## AlBN2 (P3m1)
SevenNet-0 (machine-learned potential) results
mean atomic volume: 8.3 Å3/atom

## Ga5N6Sc (R3)
MACE-MPA-0 (machine-learned potential) results
mean atomic volume: 12.0 Å3/atom

## Pb2SSe (P4/mmm)
DFT (LDA) results
mean atomic volume: 26.4 Å3/atom

## HfMo2N3 (P-6m2), +2.4% biaxial strain in the (0001) plane
DFT-r2SCAN results
DOS within ~0.4 eV of EF: 0.426 states/eV per atom
E_strained − E_unstrained: 19.13 meV atom⁻¹
average in-plane stress (tensile positive): 11.31 GPa

## In4S2SeTe, sheet
HSE06@PBE results
computed minimum vertical band gap: 2.033 eV

## Co4GeSi3 (R3)
MACE-MPA-0 (machine-learned potential) results
wavenumber of the lowest-lying optical phonon at the Brillouin zone centre (negative if imaginary): 164.6 cm-1

## Cu, -1.5% biaxial strain in the (110) plane
PET-OMAD-S (machine-learned potential) results
mean atomic volume: 11.1 Å3/atom
observed: unstrained Cu (Fm-3m): volume = 11.49 Å³/atom (180 K, diffraction)

## HfZrNb2O8 (Pmm2), at 7.5 GPa
DFT-PBEsol results
remark: doubtful
DOS within ~0.4 eV of EF: 0.519 states/eV per atom

## Ag4O6OsV (C2)
PBE+U results
mean atomic volume: 14.1 Å3/atom

## BiGaSe2Te (P3m1)
DFT (LDA) results
mean atomic volume: 25.1 Å3/atom

## LaNaO6Zr2 (Amm2)
DFT-PBEsol results
mean atomic volume: 13.9 Å3/atom

## Sr3HfSn2S9 (Cmmm)
DFT-PBE results
remark: doubtful
DOS within ~0.4 eV of EF: 0.231 states/eV per atom

## HfN5NbTi3 (R3m), -1% biaxial strain in the (0001) plane
DFT-PBE results
strain along the (0001) plane normal: 0.825 %

## Al2NP (P3m1)
DFT-PBE results
remark: without LO-TO splitting
ω_max(Γ): 628 cm-1

## Ba3O9Ti2Zr (P4/mmm)
DFT-r2SCAN results
remark: doubtful: it includes the strain energy of another functional's geometry
formation energy per atom: -3.45 eV atom⁻¹

## Co3Pd (Cmmm)
EAM (force field) results
remark: without LO-TO splitting
ω_max(Γ): 290 cm-1

## Sc4InN5 (Immm), +0.8% biaxial strain in the (010) plane
DFT (LDA) results
mean atomic volume: 11.4 Å3/atom

## HfO4Si (R-3m), +1.5% biaxial strain in the (0001) plane
HSE06@PBE results
computed bandgap: 6.31 eV
observed: unstrained HfO4Si (amorphous): band gap = 6.0 eV

## O3-CrNaO2
DFT-PBEsol results
remark: not the ground state
wavenumber of the lowest-lying optical phonon at the Brillouin zone centre (negative if imaginary): 186.5 cm-1

## AlGa2P3 (Cmc21), Cmc21 order with 44% unlike pairs
HSE06@PBE results
computed minimum vertical band gap: 2.447 eV

## CsI5PbSn (Fmmm), +0.5% uniaxial strain along [010]
DFT-PBE results
d_max from Cs to its first coordination shell: 4.245 Å
mean ε_trans: -0.106 %

## WMo2ReS8, sheet
DFT-PBE results
DOS within ~0.2 eV of EF: 0.374 states/eV per atom

## AgCrO2 (C2/m)
DFT-r2SCAN results
mean atomic volume: 11.9 Å3/atom
observed: AgCrO2 (R-3m): volume = 11.90 Å³/atom (diffraction)

## Al3As2Sb (P3m1), +1.5% biaxial strain in the (10-10) plane
DFT-r2SCAN results
computed minimum vertical band gap: 0.972 eV

## ThCr2Si2-type KNi2Se2 (I4/mmm), at 3 GPa
DFT-PBE results
DOS within ~0.2 eV of EF: 1.092 states/eV per atom

## AgCe2CoIn (Pmc21), -2% biaxial strain in the (100) plane
DFT-PBE results
d_max from Co to its first coordination shell: 2.809 Å
strain along the (100) plane normal: 2.453 %

## O4SiSn (P63mc), on the lattice of SiGeO4
DFT-PBEsol results
remark: doubtful
mean nearest-neighbor separation: 1.591 Å

## MnP-type GeNi, +1% biaxial strain in the (001) plane
DFT-PBEsol results
DOS within ~0.2 eV of EF: 0.288 states/eV per atom
E_strained − E_unstrained: 1.841 meV atom⁻¹
average in-plane stress (tensile positive): 2.268 GPa

## IrMn (P4/mmm), -2.4% biaxial strain in the (001) plane
DFT (LDA) results
DOS within ~0.4 eV of EF: 1.077 states/eV per atom
maximum local spin moment: 1.093 Bohr magnetons
E_strained − E_unstrained: 26.77 meV atom⁻¹
average in-plane stress (tensile positive): -15.10 GPa

## N8Pb3Si3 (R3), on the lattice of Ge3Si3N8
HSE06@PBE results
computed bandgap: 2.27 eV

## Pb2SeTe (R-3m)
MS2 results
mean atomic volume: 30.9 Å3/atom

## Ge5SiN8 (R-3m)
DFT-PBEsol results
lattice parameter along the a axis: 5.765 Å
c lattice constant: 14.10 Å
density: 6.180 g/cm3
mean nearest-neighbor separation: 1.907 Å